{"formula": "tantalum vanadium molybdenum oxide TaV₂MoO₆", "sg": "R3, rhombohedral", "case": "at 5 GPa", "xc": "HSE06 hybrid DFT", "remark": "doubtful", "highest spin magnetic moment among all atomic sites [μB]": 2.489}
{"formula": "Cs₂CuF₆K double perovskite", "xc": "HSE06 hybrid DFT", "highest spin magnetic moment among all atomic sites [μB]": 1.301}
{"formula": "intermetallic VPd₂Al", "sg": "Fm3̄m, cubic", "xc": "DFT (PBEsol)", "remark": "not the ground state", "highest spin magnetic moment among all atomic sites [μB]": 1.516}
{"formula": "strontium nickel fluoride SrNi₂F₆", "sg": "P3̄1m, trigonal", "xc": "HSE06 hybrid DFT", "highest spin magnetic moment among all atomic sites [μB]": 1.799}
{"formula": "rubidium chromium fluoride RbCrF₆", "sg": "R3̄, rhombohedral", "case": "-3.6% biaxial strain in the (0001) plane, other dimensions held", "xc": "mBJ", "highest spin magnetic moment among all atomic sites [μB]": 0.820}
{"formula": "BaMnOS", "sg": "P2₁/m, monoclinic", "case": "on the lattice of BaCoSO", "xc": "DFT (PBEsol)", "remark": "doubtful: two programs disagree under PBEsol", "highest spin magnetic moment among all atomic sites [μB]": 3.330}
{"formula": "rubidium ruthenium oxide Rb₄RuO₄", "sg": "C2/m, monoclinic", "case": "+3.38% shear strain between [100] and [010]", "xc": "vdW-DF-cx", "highest spin magnetic moment among all atomic sites [μB]": 1.234}
{"formula": "NbReSeTe₃", "sg": "P3m1, trigonal", "xc": "MS2", "remark": "doubtful: a missing or small moment may come from starting with too little spin, or none", "highest spin magnetic moment among all atomic sites [μB]": 0.000}
{"formula": "magnesium manganese iodide Mg₂MnI₆", "sg": "C2/m, monoclinic", "xc": "PBEsol+SOC", "highest spin magnetic moment among all atomic sites [μB]": 4.346, "maximum absolute m_orb over all atomic sites [μB]": 0.027}
{"formula": "HI₂Nd", "sg": "P6₃/mmc, hexagonal", "case": "+0.75% shear strain between [11-20] and [0001]", "xc": "rVV10", "highest spin magnetic moment among all atomic sites [μB]": 2.897, "strain energy [meV per atom]": 0.035, "shearing stress (τ) [GPa]": 0.067}
{"formula": "CuCrO2", "sg": "Cmcm", "case": "at 3 GPa", "xc": "HSE06 hybrid DFT", "highest spin magnetic moment among all atomic sites [μB]": 2.830, "lab value": "CuCrO2 (R-3m) at ambient pressure: ordered moment = 2.8 μB (single crystal, for Cr, 5 K, neutron diffraction)"}
{"formula": "copper nickel tin oxide Cu₂NiSnO₄", "sg": "P2/m, monoclinic", "xc": "HSE06 hybrid DFT", "highest spin magnetic moment among all atomic sites [μB]": 1.740}
{"formula": "nickel platinum oxide NiPtO₃", "sg": "R3̄, rhombohedral", "xc": "TASK", "highest spin magnetic moment among all atomic sites [μB]": 1.676}
{"formula": "FrIrF6", "sg": "R-3", "xc": "r2SCAN meta-GGA", "highest spin magnetic moment among all atomic sites [μB]": 1.071}
{"formula": "silver manganese tin sulfide Ag₂MnSnS₄", "sg": "I4̄2m, tetragonal", "xc": "HSE06 hybrid DFT", "highest spin magnetic moment among all atomic sites [μB]": 4.495}
{"formula": "vanadium(III) oxide bromide", "sg": "Pmmn, orthorhombic", "xc": "r2SCAN+D3(BJ)-ATM", "highest spin magnetic moment among all atomic sites [μB]": 1.647}
{"formula": "sodium manganese hydride Na₃MnH₆", "sg": "R3̄, rhombohedral", "case": "-3.6% biaxial strain in the (11-20) plane", "xc": "HSEsol", "highest spin magnetic moment among all atomic sites [μB]": 1.705, "strain energy [meV per atom]": 6.549, "direction-averaged in-plane stress σip (positive for tension) [GPa]": -2.912}
{"formula": "manganese platinum chloride MnPtCl₆", "sg": "R3̄, rhombohedral", "xc": "HSE06 hybrid DFT", "remark": "doubtful: two programs disagree under PBEsol", "highest spin magnetic moment among all atomic sites [μB]": 4.618}
{"formula": "TiWS2Te2", "sg": "P-6m2", "xc": "r2SCAN meta-GGA", "highest spin magnetic moment among all atomic sites [μB]": 0.102}
{"formula": "KCe2FeO6", "sg": "R-3", "xc": "PBEsol+SOC", "remark": "doubtful: the run may have ended in a false, metastable or unconverged electronic or spin state", "highest spin magnetic moment among all atomic sites [μB]": 1.150, "maximum absolute m_orb over all atomic sites [μB]": 0.554}
{"formula": "CaReF6", "sg": "R-3", "case": "+1% biaxial strain in the (11-20) plane", "xc": "DFT-LDA", "highest spin magnetic moment among all atomic sites [μB]": 2.435}
{"formula": "iron gallium sulfide Fe₂Ga₂S₅", "sg": "P3̄m1, trigonal", "case": "+2.4% uniaxial strain along [11-20], other dimensions held", "xc": "HSE06 hybrid DFT", "remark": "not the ground state", "highest spin magnetic moment among all atomic sites [μB]": 3.638}
{"formula": "MgFeF6", "sg": "R-3", "case": "+0.8% biaxial strain in the (0001) plane", "xc": "HSE06 hybrid DFT", "highest spin magnetic moment among all atomic sites [μB]": 3.578}
{"formula": "titanium manganese oxide TiMn₂O₆", "sg": "P3̄1m, trigonal", "xc": "DD-RSH-CAM", "remark": "not the ground state", "highest spin magnetic moment among all atomic sites [μB]": 2.911}